## AlIn5P5Sb (Pmm2, orthorhombic)
B3LYP results
calculated lowest direct bandgap: 1.260 eV

## MgSb2O6 (C2/m)
HSE06 results
calculated band gap: 3.0 eV
observed: MgSb2O6 (P42/mnm): optical gap 4.05 eV (the middle of three measurements from 3.86 to 4.3 eV, at an unstated temperature)

## C5H10CdN4O4S2 (P212121, orthorhombic), at 2 GPa
r2SCAN+D3(BJ) results
volume per atom: 10 Å3/atom

## SSb2Te2 (Cm, monoclinic), at 6 GPa
r2SCAN+D3(BJ) results
volume per atom: 26 Å3/atom